| crystal | symmetry | case | functional | mean atomic volume [Å³ per atom] | experiment |
|---|---|---|---|---|---|
| Hf₄CN₃ | Pm3̄m | -0.5% biaxial strain in the (001) plane | r2SCAN | 11.6 | - |
| RuNiSi4 | C2/m | - | PBE | 14.0 | - |
| TiAl | P6̄m2 | - | MEAM (force field) | 16.8 | - |
| WZ InP | - | - | RPBE | 27.1 | InP (F-43m): volume = 25.41 Å³/atom (diffraction) |
| Ba3ZrTi2O9 | P-3m1 | - | r2SCAN | 13.4 | - |
| HgZn5Te6 | Cm | -1% biaxial strain in the (100) plane | PBEsol | 28.5 | - |
| GeSiO₄ | P2₁ | +1% uniaxial strain along [100] | PBEsol | 15.8 | - |
| MoWO6 | Amm2 | +0.8% biaxial strain in the (001) plane | PET-OMat-S (machine-learned potential) | 14.5 | - |
| Cd₂SeTe | R3m | -1% biaxial strain in the (0001) plane | PET-OMAD-S (machine-learned potential) | 30.8 | - |
| C15 CaNi₂ | Fd3̄m | at 1.5 GPa | PBE | 15.3 | - |
| Y₃TlZnP₄ | P4̄3m | at 1 GPa | PET-OMAD-S (machine-learned potential) | 28.3 | - |
| ceria (CeO₂) | Fm3̄m | +0.5% biaxial strain in the (111) plane | LAK | 13.9 | unstrained CeO2 (Fm-3m): volume = 13.20 Å³/atom (diffraction) |
| HfZrCN | P6̄m2 | -3% biaxial strain in the (0001) plane | PBE | 11.8 | - |
| CdZnO₂ | P3m1 | -2.25% biaxial strain in the (0001) plane | PBEsol | 13.6 | - |
| Zr₂NSe | R3̄m | - | LDA | 15.5 | - |
| Sn3SiO8 | Immm | - | PBE | 11.4 | - |